Simulation summary

[rSCAN] fluorite CaF₂, Fᵢ⁰, 24-atom supercell, F-rich conditions (remark: doubtful: it includes the strain energy of another functional's geometry): defect formation enthalpy ΔHf = 1.1 eV
[PBEsol] (110) β-HgS surface, film 8.3 angstroms in thickness: computed lowest direct band-gap energy E_dir = 0.713 eV [expt.: HgS (F-43m): optical gap 0.54 eV (film, absorption edge from transmission and reflection)]
[RPBE] (010) Si₂CGe surface (space group Cm), film 8.5 angstroms in thickness: ionization potential = 4.7 eV
[PBEsol] ZnNi3O4 (space group Pm-3m) (remark: not the ground state): ρ_calc = 7.092 g/cm3, average nearest-neighbor distance ⟨dNN⟩ = 2.075 Å, lattice constant a = 4.151 Å, mean bond length at the Ni site for 6-fold coordination = 2.075 Å, mean bond length at the Zn site for 6-fold coordination = 2.075 Å
[B3LYP+D3(BJ)-ATM] Ga₆As₂SbP₃ (space group Cm): computed band-gap energy = 1.3 eV
[SevenNet-l3i5+D3(BJ) (machine-learned potential)] Sb₂S₃ (space group R3̄m), 2D form, 1 monolayer: cleavage energy = 0.4 J/m^2
[PET-OMAD-S (machine-learned potential)] (112̄0) BeGeAs₂ surface (space group R3m), film 5.7 angstroms in thickness: surface energy σ = 0.8 J/m^2
[SevenNet-0 (machine-learned potential)] CoCu (space group P6₃/mmc): atomic volume = 11 Å3/atom
[LDA] (112̄0) L11 NiCu surface, film 4.9 angstroms in thickness (remark: doubtful): electronic density of states near the Fermi level (within about 0.2 eV) = 1.358 states/eV per atom
[LDA (VWN)] (110) B2 MnPd surface (space group Pm3̄m), film 13.0 angstroms in thickness (remark: not the ground state): electronic density of states near the Fermi level (within about 0.2 eV) = 0.539 states/eV per atom, spin polarisation of the electronic states near the Fermi level = -39.97 %, maximum atom-resolved spin moment = 3.969 μ_B
[PBEsol] PbSnTe₂ (space group P4/mmm), Sb_Te (next to 2 Pb and 4 Sn), 1 in every 16 substituted: lattice constant a = 4.491 Å, lattice parameter c = 6.362 Å, average distance from the dopant site to its 6 nearest neighbors = 3.108 Å, volume change per atom = -0.761 %
[r2SCAN] Rb₃KH₂F₂ (space group I4/mmm), V_F⁰, relative to the pure elements, supercell of 32 atoms: defect formation enthalpy ΔHf = 6.3 eV
[PET-OMAD-S (machine-learned potential)] Hf4ZnSi (space group I422): c44 = 72.87 GPa
[LDA+U] (112̄0) MnZnOTe surface (space group P3m1), film 3.9 angstroms in thickness: ionization potential = 5.2 eV
[r2SCAN+SOC] TaNb3AsP3 (space group Cm), neutral P-on-Nb antisite (site 1 of 3), 24-atom cell, from the pure elements (remark: doubtful: it includes the strain energy of another functional's geometry): defect formation enthalpy ΔHf = 4.4 eV
[PBEsol] HfTi3C2N2 (space group Pmm2), neutral C vacancy (next to 6 Ti), 32-atom cell: average outward displacement of the defect's nearest neighbors = 0.132 Å, maximum change in position of a host atom = 0.146 Å
[revPBE] CoNi₃Si₈ (space group Pm3̄m), Al_Si, 1 in every 16 substituted: electronic density of states near the Fermi level (within about 0.4 eV) = 0.203 states/eV per atom
[PET-OMAD-S (machine-learned potential)] (100) Si₃C₂Ge surface (space group I4̄m2), film 6.5 angstroms in thickness: surface energy σ = 1.4 J/m^2
[PBE+D3(BJ)] W3MoS2Se6 (space group Pm), neutral W vacancy (site 1 of 3), 24-atom cell: computed HOMO-LUMO gap = 0.000 eV
[MACE-MPA-0 (machine-learned potential)] CuO (space group P4₂/mmc), V_Cu⁰, 32-atom supercell, O-rich conditions: defect formation enthalpy ΔHf = -0.1 eV
[r2SCAN] MnP-type PdGe (space group Pnma), Nᵢ⁰, 32-atom supercell, Ge-rich conditions (remark: doubtful: it includes the strain energy of another functional's geometry): defect formation enthalpy ΔHf = 2.7 eV
[PBE+D3(BJ)] SbGaSe₂Te (space group Cm): lattice constant a = 18.89 Å, b = 3.933 Å, lattice parameter c = 6.914 Å, ρ_calc = 6.207 g/cm3, average nearest-neighbor distance ⟨dNN⟩ = 2.739 Å, β angle of the conventional unit cell = 96.38 degrees
[PBE] V₂HfMoO₈ (space group Cmmm), Ni_V, 1 in every 4 substituted: lattice constant a = 6.604 Å, b = 6.620 Å, lattice parameter c = 6.081 Å, average distance from the dopant site to its 6 nearest neighbors = 2.070 Å, volume change per atom = -0.196 %
[LDA] orthorhombic NiGe (space group Pnma), (010) surface, 6.9 Å film: average nearest-neighbor distance ⟨dNN⟩ = 2.299 Å, vertical distance between the film's topmost and bottommost nuclei = 5.176 Å, minimum distance between any two atoms = 2.289 Å
[PBE+D3(BJ)] TaRhTe₄ (space group Pmn2₁), 2D form, 1 monolayer: E_form = -0.3 eV atom⁻¹
[r2SCAN] HfS₂ (space group P6₃/mmc), 2D form, 1 monolayer: ionization potential = 7.2 eV
[PBEsol] bcc Fe (space group Im-3m), (111) surface, 6.4 Å film: net magnetic moment μ = 2.4 μB/atom
[PBEsol] Al₄GeSiS₁₀ (space group Pmn2₁), V_S⁰ (site 4 of 8), 32 atoms/cell: computed widest band gap in the vicinity of the Fermi level = 1.887 eV, computed HOMO-LUMO gap = 1.887 eV
[PBE] BiSbTe3 (space group Immm): atomic volume = 33 Å3/atom
[HSE06@PBE] (112̄0) InGaPAs surface (space group R3m), film 8.3 angstroms in thickness: electron affinity = 3.7 eV
[PET-OMat-S (machine-learned potential)] PbSi₃C₄ (space group P3m1): bulk modulus K = 164 GPa
[PET-OMat-S (machine-learned potential)] TiPtSi₂ (space group Pmc2₁): E_form = -0.6 eV atom⁻¹